DFT results

We ran r²SCAN on VI3 (R-3) and found that its cell volume per atom is 37.6 Å³ per atom.
We ran PBEsol+DMFT at 600 K with a fixed double counting on MgCo₇ (No. 229) (double counting: fixed, kelvin: 600) and found that its proportion of states on the magnetic ions at the poorer edge of the DMFT band gap, defined as 0 if the gap is absent or set by a broad band is 0.0 % and its average long-lived magnetic moment of the Co atoms from DMFT is 1.1 μB.
We ran r2SCAN+U on CsFeTiO₄ (No. 155) and found that its heat of formation is -2.42 eV/atom.
We ran r²SCAN on Li₁₁Bi₂I₅ (No. 160) and found that its net spin moment is 0.00 μB per atom.
We ran r²SCAN on UO3 (P2/m) and found that its cell volume per atom is 18.8 Å³ per atom. In experiments on UO3 (Pm-3m), the volume is 18.06 Å³/atom (diffraction).
When PaXeF9 (P-1) is calculated with r2SCAN+D4, the density ρ is 5.06 g cm⁻³.
We ran HSE on GdLuO₃ (No. 8) and found that its calculated minimum direct energy gap is 5.40 eV.
We ran r²SCAN on MnFeNi₂Sb₂ (No. 115) and found that its maximum local magnetic moment is 4.03 μB, its saturation magnetization is 0.98 T, its magnitude of the spin polarisation of the Fermi-level density of states is 24 % and its E(lowest non-FM order) − E(FM) is 23 meV per magnetic atom.
When K₂AgF₆ (No. 12) is calculated with r2SCANh, the cell volume per atom is 14.8 Å³ per atom.
We ran HSE on MgPdSi₂S₆ (No. 12) and found that its calculated energy gap is 2.17 eV.
When 2H-AuAlO₂ (No. 194) is calculated with r2SCAN+rVV10, the calculated minimum direct energy gap is 2.09 eV.
We ran r2SCAN+rVV10 on SrPbP₂S₆ (No. 4) and found that its calculated energy gap is 2.98 eV.
We ran PBE+D3 on Ga(BH₄)Cl₂ (No. 11) and found that its lattice energy (E_latt) is 56.0 kJ/mol.
We ran r²SCAN on rubidium tetrafluoroferrate(III) (RbFeF₄) (No. 123) and found that its shear modulus of elasticity is 16 GPa and its Young's modulus E is 45 GPa.
We ran r2SCAN+D4 on N₂Se₂S₄O₄ (No. 1) and found that its density ρ is 2.87 g cm⁻³ and its formation energy with respect to competing phases is 297 meV per atom.
When RbNaZrF6 (F-43m) is calculated with r2SCAN0, the calculated minimum direct energy gap is 10.69 eV, the density ρ is 3.31 g cm⁻³ and the formation energy with respect to competing phases is 28 meV per atom.
When LiAlGeN2 (P-3m1) is calculated with r2SCAN+rVV10, the cell volume per atom is 11.7 Å³ per atom.
We ran a fit to the RPA's screening (on r2SCAN's bands) on Li2BaAs2 (I4/mmm) and found that its inverse screening length μ is 1.18 Å⁻¹.
When Ba5Lu2Hf5O18 (P21) is calculated with HSE, the calculated energy gap is 5.06 eV.
When TaRuIrSi (No. 12) is calculated with r²SCAN, the density ρ is 14.35 g cm⁻³, the formation energy with respect to competing phases is 72 meV per atom, the cohesion energy is 7.15 eV/atom and the density of states at the Fermi level is 0.40 per eV per atom.
We ran r²SCAN on lithium tantalate (LiTaO₃) (No. 62) and found that its heat of formation is -2.83 eV/atom. Experiment gives LiTaO3 (rhombohedral, R3c) a formation enthalpy of -1416 kJ/mol (powder, 298 K, oxide melt solution calorimetry with thermochemical cycle).
When MoBeB (No. 194) is calculated with r²SCAN, the density ρ is 6.92 g cm⁻³, the formation energy with respect to competing phases is -18 meV per atom, the cohesion energy is 5.62 eV/atom and the density of states at the Fermi level is 0.29 per eV per atom.
When Gd₂SnS₅ (No. 55) is calculated with GGA-PBE, the density ρ is 5.74 g cm⁻³, the formation energy with respect to competing phases is 11 meV per atom and the cohesion energy is 4.67 eV/atom. In the lab, Gd2SnS5 (Pbam) shows a density of 5.907 g/cm³ (orthorhombic, from X-ray cell).
We ran GGA-PBE on U3Si (Fm-3m) and found that its cell volume per atom is 18.9 Å³ per atom. In experiments on U3Si (Pm-3m), the volume is 20.52 Å³/atom (diffraction).